First-principles data

| Compound | Symmetry | System | Theory | Remark | Result | experiment |
|---|---|---|---|---|---|---|
| BiIn2SbTe6 | - | sheet, +2% uniaxial strain along a shortest lattice vector, other dimensions held | MACE-MPA-0 (machine-learned potential) | - | ΔE vs. the undeformed cell 2.035 meV atom⁻¹; σ$_{2D}$ (uniaxial, tensile positive) 0.972 N/m | - |
| Bi$_2$EuS$_4$ | Pnma, orthorhombic | - | PBE+U | - | ΔH$_f$ -1.16 eV/atom | - |
| InTe (indium(II) telluride) | P6$_3$/mmc, hexagonal | - | PBE+D3(BJ) | - | Voigt–Reuss–Hill shear modulus 13.58 GPa; Hill Young's modulus E$_H$ 34.26 GPa; C$_{11}$ 52.12 GPa; C$_{12}$ 16.87 GPa; C$_{13}$ 11.01 GPa | - |
| LiOH (anhydrous lithium hydroxide) | P4/nmm, tetragonal | - | MACE-MPA-0+D3(BJ) (machine-learned potential) | - | average volume per atom 8.9 Å³ per atom | volume = 9.08 Å³/atom (diffraction) |
| Co$_3$Cu$_5$ | P-6m2, hexagonal | at the lattice parameters of Cu$_5$Al$_3$ | r2SCAN | - | DOS near E$_F$ (about ±0.2 eV) 0.654 states/eV per atom; electron spin polarization in an energy window around E$_F$ -56.55 %; largest on-site spin moment 1.968 μB | - |
| Cd$_2$S$_3$SeZn$_2$ | P3m1, trigonal | +3.6% strain along the [1-100] axis, no transverse cell relaxation | PBEsol | - | theoretical bandgap energy 0.56 eV | - |
| CdTe (cadmium(II) telluride) | - | -2% (001) biaxial strain | PBE0 | - | theoretical smallest valence-to-conduction band gap at the same k-point 2.051 eV | unstrained CdTe (F-43m): band gap = 1.5 eV (bulk) |
| MgO$_6$Zn$_5$ | R3, rhombohedral | +2% (0001) biaxial strain | PBE | - | average volume per atom 12.6 Å³ per atom | - |
| CdMnO$_2$ | Pmmm, orthorhombic | - | PBEsol | - | magnetization M 0.00 Bohr magnetons per atom | - |
| Bi$_2$ClLaO$_4$ | P4/mmm, tetragonal | +2.25% [110]/[001] shear strain | r2SCAN | - | effective mass of electrons 0.30 m₀ | - |
| BiOCl | - | sheet | RPBE | - | EA 4.83 eV | - |
| orthorhombic palladium monogermanide | - | - | PBEsol | - | average volume per atom 15.8 Å³ per atom | volume = 15.75 Å³/atom (diffraction) |
| CeLaSb2Te2 | P4mm | -1.5% uniaxial strain along [100] | PBE+D3 | - | theoretical bandgap energy 0.00 eV | - |
| BiMn$_2$O$_6$Sc | R3, rhombohedral | -1.6% (0001) biaxial strain | PBE | - | half-trace of the in-plane stress tensor (compression negative) -4.654 GPa | - |
| TaNb5C2N4 | C2/m | +1.6% biaxial strain in the (010) plane | r2SCAN | - | DOS near E$_F$ (about ±0.4 eV) 0.354 states/eV per atom; ΔE vs. the undeformed cell 9.505 meV atom⁻¹; half-trace of the in-plane stress tensor (compression negative) 8.542 GPa | - |
| AsCd$_2$H | P4/mmm, tetragonal | - | r2SCAN | without LO-TO splitting | highest phonon wavenumber at q = 0 (without LO–TO splitting) 551 cm-1 | - |
| wurtzite zinc telluride | - | - | PBE | - | average volume per atom 29.3 Å³ per atom | volume = 27.59 Å³/atom (diffraction) |
| CuF$_6$K$_2$W | Fm-3m, cubic | - | CHGNet 0.3.0 (machine-learned potential) | - | average volume per atom 16.3 Å³ per atom | - |
| zinc-blende magnesium monoxide | - | - | PBEsol | - | bulk modulus B$_0$ 122 GPa | MgO (phase not stated): bulk modulus = 163.9 GPa (single crystal, 173 K, from single-crystal elastic constants) |
| PbHfO3 | P4mm | - | PBEsol | - | theoretical smallest valence-to-conduction band gap at the same k-point 2.579 eV | PbHfO3 (perovskite, Pbam): band gap = 3.4 eV (optical measurement) |
| NbO$_8$Ti$_2$V | Cmm2, orthorhombic | +2.4% axial strain in the [010] direction | MACE-MPA-0 (machine-learned potential) | - | average volume per atom 11.4 Å³ per atom | - |
| Sn$_3$Zn | P6$_3$/mmc, hexagonal | - | SevenNet-l3i5 (machine-learned potential) | - | average volume per atom 25.5 Å³ per atom | - |
| NbO$_4$Zr | P-4m2, tetragonal | (110) biaxial strain, ε$_∥$ = -1.5%, ε$_⊥$ = 0 | LAK | - | DOS near E$_F$ (about ±0.2 eV) 0.661 states/eV per atom | - |
| HfZrTi2N4 | R3m | - | PBE | - | ΔH$_f$ -1.71 eV/atom | - |
| IrP$_2$ (iridium diphosphide) | P2$_1$/c, monoclinic | - | PBE | - | ΔH$_f$ -0.74 eV/atom | - |
| AuTlTe$_{2}$ | I$\bar{4}$m2 | - | PET-MAD-S 1.6 (machine-learned potential) | without LO-TO splitting | highest phonon wavenumber at q = 0 (without LO–TO splitting) 130 cm-1 | - |
| Ge$_3$N$_8$Si$_3$ | C2, monoclinic | -0.8% (001) biaxial strain | PBEsol | doubtful | directionally averaged hole effective mass (harmonic mean) 1.431 m₀ | - |
| Hf$_5$InN$_6$ | C2/m, monoclinic | - | r2SCAN | - | ΔH$_f$ -1.54 eV/atom | - |
| Cd4SSe2Te | Cm | -3% uniaxial strain along [010] | HSE06@PBE | - | theoretical bandgap energy 0.94 eV | - |
| α-O$_8$P$_2$Sr$_3$ | R-3m, rhombohedral | -1% axial strain in the [11-20] direction | LAK | - | average volume per atom 12.9 Å³ per atom | unstrained O8P2Sr3 (R-3m): volume = 12.69 Å³/atom (diffraction) |
| NbO$_8$Zr$_3$ | Pmmm, orthorhombic | - | LAK | doubtful | DOS near E$_F$ (about ±0.4 eV) 0.331 states/eV per atom | - |
| AlGaN$_2$ | P3m1, trigonal | +3% (0001) biaxial strain | PBEsol | - | effective mass of electrons 0.22 m₀ | - |